Calculated properties

Formula & Space group & Case & Functional & Result & experimental value \\
\hline
tetragonal PbVO$_{3}$ & P4mm, #99 & - & HSE06 & maximum atomic magnetic moment μ$_{max}$ 0.70 μB; magnetic polarization J 0.00 T; energy by which FM order is favored over the best competing order -15 meV per magnetic atom & - \\
orthorhombic Al$_{7}$As$_{5}$Se$_{3}$ & Pmc2$_{1}$, #26 & substitutional Ge on the As site & the study of a defect (r²SCAN+rVV10, against HSE06's band edges, with one trapped carrier's self-interaction removed) & formation energy of the defect with the Fermi level at mid-gap, under growth conditions that favour it 0.65 eV & - \\
trigonal KLa$_{3}$PdPtTe$_{3}$ & P$\bar{3}$m1, #164 & - & r²SCAN+rVV10 & surface energy of the most stable facet and termination 0.53 J m-2; Φ (lowest-energy face, lowest-energy termination) 0.97 eV & - \\
orthorhombic VCoSi & Pnma, #62 & - & a learned potential, on slabs that it relaxed and DFT didn't & mean surface energy γ of the equilibrium morphology (slabs relaxed by ML force field, not by DFT) 2.96 J m-2; surface area share of the dominant form in the equilibrium morphology (slabs relaxed by ML potential, not DFT) 33 %; flatness of the equilibrium crystal shape from slabs relaxed with a machine-learning potential rather than DFT 1.01; equilibrium morphology elongation (slabs optimised with an ML potential, not with DFT) 1.01; sphericity Ψ of the Wulff construction from slabs optimized with a machine-learned interatomic potential and not with DFT 0.96 & - \\
CaY2ZrTe6 & C2/m & - & r²SCAN+rVV10 & magnetic moment 0.00 μB per atom & - \\
ζ-vanadium(V) oxide & - & - & r2SCAN & ΔH$_{f}$ -2.44 eV atom⁻¹ & V2O5 (Pmmn): formation enthalpy = -380 kcal/mol, or -2.35 eV/atom (298 K) \\
orthorhombic BiAs$_{3}$O$_{6}$ & P2$_{1}$2$_{1}$2$_{1}$, #19 & - & r²SCAN+rVV10 & weighted surface energy of the Wulff shape 0.31 J m-2; Wulff area fraction of the main facet family 55 %; flatness of the equilibrium crystal habit 1.38; elongation of the Wulff shape 1.75; sphericity of the equilibrium crystal shape 0.81; formation energy at a particle size of 5 nm -1.252 eV atom⁻¹ & - \\
SrLaSc3RuSn2 & P4mm & - & r2SCAN & bulk modulus 60 GPa & - \\
tetragonal Ta$_{2}$NiOs$_{3}$Rh$_{2}$(111) surface & P$\bar{4}$m2, #115 & spin-restricted & r2SCAN & surface energy per unit area 3.04 J m-2 & - \\
monoclinic STO & C2/m, #12 & - & r²SCANh & computed direct gap E$_{g}$^dir 3.52 eV; mass density 4.33 g/cm3; energy relative to competing phases 125 meV per atom & SrTiO3 (Pm-3m): smallest direct gap = 3.85 eV (spectroscopic ellipsometry at room temperature); SrTiO3 (isometric, Pm-3m): density = 5.13 g/cm³ (single crystal) \\
Ru2Si3 & Pca21 & - & HSE06 & computed direct gap E$_{g}$^dir 1.08 eV; computed E$_{g}$ (with SOC) 1.07 eV & Ru2Si3 (orthorhombic, Pbcn): band gap = 0.7 eV (resistivity vs temperature), band gap = 1.04 eV (single crystal, from electrical measurements) \\
rhombohedral Ca$_{7}$Zn$_{8}$Os(CO$_{3}$)$_{16}$ & R$\bar{3}$, #148 & - & r2SCAN & bulk modulus 110 GPa & - \\
tetragonal Sr$_{4}$Bi$_{2}$O & I4/mmm, #139 & - & r²SCAN+rVV10 & ΔH$_{f}$ -1.74 eV atom⁻¹ & - \\
triclinic Ag$_{16}$Cd$_{8}$Ge$_{7}$RuS$_{32}$ & P1, #1 & - & r²SCANh & magnetic moment 0.00 μB per atom & - \\
orthorhombic Re$_{4}$Os$_{11}$Cu & Amm2, #38 & spin-restricted & r2SCAN & ΔH$_{f}$ 0.00 eV atom⁻¹ & - \\
MoGaAl & P3212 & - & r²SCAN+rVV10 & cell volume per atom 14.9 Å3/atom & - \\
orthorhombic RbKCuTaSe$_{4}$ & F222, #22 & - & r²SCAN+rVV10 & magnetic moment 0.00 μB per atom & - \\
hexagonal CoSn & P6$_{3}$/mmc, #194 & - & r2SCAN & bulk modulus 116 GPa & - \\
triclinic Ag$_{4}$PbMg$_{13}$In$_{2}$Te$_{20}$ & P1, #1 & - & r²SCAN+rVV10 & bulk modulus 34 GPa & - \\
Pt8Zn6Te & P4/mmm & - & r2SCAN & bulk modulus 178 GPa & - \\
hexagonal OsAl$_{2}$ & P6$_{2}$22, #180 & - & r2SCAN & cell volume per atom 13.8 Å3/atom & - \\
monoclinic Cu$_{2}$MgSiTeSe$_{3}$ & Cm, #8 & - & r2SCAN & ΔH$_{f}$ -0.56 eV atom⁻¹ & - \\
cubic rubidium aluminate(111) surface & Fd$\bar{3}$m, #227 & - & r2SCAN & surface energy per unit area 1.05 J m-2 & - \\
CuZn14Ga3Al6TaV7N32 & P1 & Li on Zn's site & the study of a defect (r²SCAN, along one configuration coordinate) & width of the acceptor-related luminescence band at room temperature 0.29 eV; HR factor of the defect 2.6 & - \\